RhF3 in C2/c, monoclinic by r2SCAN => volume 13.3 Å³ per atom; vs experimental value: RhF3 (R-3c): volume 11.64 Å³/atom (diffraction)